Task: estimate the DFT (r2SCAN) result for the cesium gallium phosphide CsGaP₂ (space group No. 14).
Answer: formation energy -0.56 eV/atom

Q: What does DFT (r2SCAN) give for Cd₂Zn₃InGa₄As₅S₅ (space group No. 25)?
A: The bulk modulus is 68 GPa.

Q: What does r2SCAN+rVV10 give for the (201) surface of strontium zinc antimonide SrZn₂Sb₂ (space group No. 62) (remark: may be polar)?
A: The surface energy is 0.63 J/m2.

Q: What does DFT (r2SCAN) give for CdZn2O3 (space group Cc)?
A: The volume is 13.1 Å³/atom.

When PbWO4 (I41/a) is measured, the band gap is 4.7 eV (thermoluminescence and photocurrent).
Task: estimate the DFT (r2SCAN) result for scheelite-type PbWO4 (space group I41/a).
Answer: calculated band gap 3.67 eV

Task: estimate the Boltzmann equation in the hybrid HSE06 result for monoclinic FePO₄ (space group No. 14) (remark: without scattering by spins).
Answer: ratio of the best direction's lattice thermal conductivity to the worst's at 300 K by the Boltzmann equation in HSE06 1.36, lattice thermal conductivity in its worst direction at 300 K by the Boltzmann equation in HSE06 1.53 W/(m K) and mean lattice thermal conductivity in HSE06 at 300 K 1.8 W/(m K)

Q: What does HSE06+D3 give for AgBiTeSe (space group R3m)?
A: The calculated band gap is 0.56 eV.

Task: estimate the a learned potential, harmonic, on a structure that the potential relaxed and DFT didn't result for LiGdTi2O6 (space group Cmc21).
Answer: lowest optical phonon at Γ (negative if imaginary) by a learned potential 77 cm⁻¹, highest phonon at Γ without the LO shift by a learned potential 852 cm⁻¹, lowest phonon among the waves that double the cell (negative if imaginary) by a learned potential 9 cm⁻¹, most imaginary phonon (negative, or 0 if there is none) by a learned potential 0 cm⁻¹, top of the phonon spectrum by a learned potential 889 cm⁻¹ and mean phonon frequency by a learned potential 368 cm⁻¹